## CsAlSeTe (space group Fmmm)
PET-MAD-S 1.6 (machine-learned potential) results
volume: 34.6 Å³ per atom

## thorium titanate (space group C2/c), -1% strain applied along the [010] axis
r²SCAN results
volume: 12.1 Å³ per atom
measured: unstrained ThTi2O6 (C2/c): volume = 12.11 Å³/atom (diffraction)

## rutile SnO2 (space group P42/mnm)
r2SCAN+D3(BJ)-ATM results
volume: 12.0 Å³ per atom
measured: volume = 11.91 Å³/atom (diffraction)

## wurtzite magnesium telluride (space group P6₃mc)
r2SCAN+rVV10 results
volume: 33.4 Å³ per atom
measured: volume = 32.42 Å³/atom (diffraction)